Formula  Space group  Case  lab value  Functional  Remark  Result
LaCo  R-3m  Ni substituting for Co, 1 in 14  -  HSE  -  near-Fermi-level density of states (DOS, window half-width ≈ 0.4 eV) 0.742 states/eV per atom
BaCu6As2  P4/mmm, #123  substitutional phosphorus on the arsenic site, 1 in 8  -  vdW-DF2  doubtful: it includes the strain energy of another functional's geometry  substitution energy -0.20 eV
Se  P212121  -  Se (hexagonal tellurium structure): band gap = 1.8 eV (298 K)  HSE06+D3(BJ)  -  calculated widest DOS gap near the Fermi level E_F 2.299 eV; calculated energy gap between occupied and unoccupied states 2.299 eV
BaEuCu2Ga4  Amm2, #38  -  -  MACE-MPA-0 (machine-learned potential)  -  volume 21.9 Å³ per atom
ScNi2Zn10  P-1, #2  neutral zinc-site vacancy (site 5 of 6), 26-atom cell, from the pure elements  -  TM  doubtful: it includes the strain energy of another functional's geometry  defect formation energy 1.57 eV
Ta2BSe2  R-3m, #166  2D slab, 1 layer  -  r²SCAN+D3(BJ)  doubtful  electron work function 5.29 eV
Zr3Au  P4/mmm, #123  -  -  GGA-PBEsol  -  near-Fermi-level density of states (DOS, window half-width ≈ 0.4 eV) 0.809 states/eV per atom
ScNi6Si6  P6/mmm, #191  -  -  r²SCAN  -  lattice parameter a 4.902 angstrom; c-axis lattice parameter 7.526 angstrom
Cr3PdN  Pm-3m  -  a = 3.889 Å (experimental column of Table 9.1)  GGA-PBEsol  not the ground state; doubtful  lattice parameter a 3.786 angstrom
Ti6AuAs2  P31m, #157  neutral titanium-site vacancy (6-fold site), 27-atom cell  -  mBEEF  -  near-Fermi-level density of states (DOS, window half-width ≈ 0.4 eV) 0.860 states/eV per atom
Hf2TiC2  C2/m, #12  (001)-oriented surface, 17.6 Å film  -  r²SCAN  -  E_surf 2.18 J/m^2
ordered Ta0.5Nb0.5V5  C2/m, #12  -  -  PET-OMAD-S (machine-learned potential)  -  polycrystalline transverse sound velocity 1.590 km s⁻¹; elastic Debye temperature θ_D 224.9 K
MgZr2Pt  P4mm, #99  (110)-oriented surface, 7.0 Å film  -  r²SCAN+SOC  -  near-Fermi-level density of states (DOS, window half-width ≈ 0.2 eV) 0.871 states/eV per atom
Pb4SSe2Te  P2/m, #10  substitutional antimony on the tellurium site, 1 in 4  -  r²SCAN+rVV10  doubtful  substitution energy 1.42 eV
Hf2VCN2  P3m1, #156  -  -  r²SCAN  -  lattice parameter a 3.171 angstrom; c-axis lattice parameter 7.531 angstrom; theoretical density 11.35 g/cc; average nearest-neighbor distance 2.173 angstrom; shortest interatomic distance 2.121 angstrom
tetragonal SFMO  I4/m, #87  -  saturation moment per atom = 0.36 μB (low temperature)  DFT-LDA  -  total magnetic moment per atom 0.40 μB/atom
Ca6YSe8  Fm-3m, #225  neutral hydrogen in an interstitial position, 30-atom cell, from the pure elements  -  r²SCAN  -  defect formation energy -0.46 eV
PtSnTa2Se8  P3m1, #156  neutral tantalum-site vacancy (site 2 of 2), 36-atom cell  -  HSEsol  -  near-Fermi-level density of states (DOS, window half-width ≈ 0.4 eV) 0.232 states/eV per atom
FeCo14Ge  P4/mmm, #123  neutral oxygen in an interstitial position, 32-atom cell, from the pure elements  -  DFT-LDA  doubtful: it includes the strain energy of another functional's geometry  defect formation energy -0.67 eV
ordered Mo0.5W2.5Si  P-4m2, #115  -  -  PET-OMat-S (machine-learned potential)  -  compression modulus 274 GPa
Rb3K3Cd6As5P  P31m, #157  -  -  GGA-PBEsol  -  formation energy referenced to the P-3m1 phases of RbKCd2P2 and RbKCd2As2 1.039 meV/atom
mullite-type Bi2Al4O9  -  substitutional ruthenium on the bismuth site, 1 in 4  -  HSE  -  lattice parameter a 7.696 angstrom; unit cell dimension b 8.083 angstrom; c-axis lattice parameter 5.687 angstrom; average of the 4 shortest interatomic distances from the doping site 1.998 angstrom; change in average atomic volume -1.196 %
HfSnS3Te  Cm, #8  neutral hafnium-site vacancy (4-fold site), 24-atom cell  -  TASK  -  near-Fermi-level density of states (DOS, window half-width ≈ 0.4 eV) 0.029 states/eV per atom
SrY2O4  Cmcm  Ca substituting for Sr, 1 in 4  undoped SrY2O4 (Pnma): band gap = 6.1 eV (vacuum-ultraviolet reflectance)  HSE12s  -  calculated widest DOS gap near the Fermi level E_F 4.976 eV; calculated energy gap between occupied and unoccupied states 4.976 eV
Ir2Ni5Ga  Fmmm, #69  (110)-oriented surface, 10.4 Å film  -  GGA-PBEsol  -  electron work function 5.26 eV
TiMo  Pmmn  neutral Ti vacancy (next to 8 Mo and 6 Ti), 32-atom cell, Ti-rich  -  GGA-PBEsol  -  defect formation energy 3.97 eV
orthorhombic BaSi2  Pnma  -  band gap = 1.3 eV (orthorhombic, BaSi2 type, 300 K, indirect; one of two listed values)  HSE  -  calculated widest DOS gap near the Fermi level E_F 1.267 eV; calculated energy gap between occupied and unoccupied states 1.267 eV
rutile-type calcium chloride  -  (101)-oriented surface, 13.9 Å film  -  r²SCAN  -  ionization energy 7.56 eV
Cs2PdI2Cl4  I4/mmm, #139  (100)-oriented surface, 12.1 Å film  -  r²SCAN  -  E_surf 0.15 J/m^2
Fe3Co3PdNi9  Pm, #6  substitutional silver on the cobalt site (next to 1 Co, 2 Fe, 7 Ni and 2 Pd), 1 in 6  -  GGA-PBEsol  -  substitution energy 0.73 eV
SbS2  C2/m, #12  2D slab, 1 layer  -  r²SCAN+D3(BJ)  -  calculated electronic band gap 1.67 eV
PtAu  Cmmm, #65  (100)-oriented surface, 8.3 Å film  -  HSEsol  doubtful: it includes the strain energy of another functional's geometry  E_surf 2.08 J/m^2